- hexagonal vanadium digermanide (VGe2) [P6222, No. 180], on the lattice of TiGe2: PBEsol (remark: without LO-TO splitting) top zone-centre optical mode 239 cm⁻¹
- tetragonal AuPd2In [P4/mmm, No. 123]: LDA (remark: without LO-TO splitting) top zone-centre optical mode 197 cm⁻¹
- hexagonal K4Na2AsBi [P-6m2, No. 187]: HSE06 (remark: without LO-TO splitting) top zone-centre optical mode 165 cm⁻¹
- stannite Cu2CdSnSe4 [I-42m], -2.4% biaxial strain in the (100) plane: PBEsol (remark: without LO-TO splitting) top zone-centre optical mode 229 cm⁻¹
- tetragonal TaTi2Al4 [I4/mmm, No. 139]: PET-MAD-S 1.6 (machine-learned potential) (remark: without LO-TO splitting) top zone-centre optical mode 459 cm⁻¹
- Cu3AsSe4 [I-42m], +0.8% uniaxial strain along [001]: PBEsol (remark: without LO-TO splitting) top zone-centre optical mode 223 cm⁻¹
- alpha-arsenic tritelluride, -1.5% uniaxial strain along [001]: r2SCAN+D3(BJ) (remark: without LO-TO splitting) top zone-centre optical mode 203 cm⁻¹ [experiment: unstrained As2Te3 (alpha, monoclinic, C2/m): highest zone-centre phonon = 200 cm⁻¹ (powder, 300 K, Raman spectroscopy)]
- B4 magnesium selenide: PBEsol (remark: without LO-TO splitting) top zone-centre optical mode 289 cm⁻¹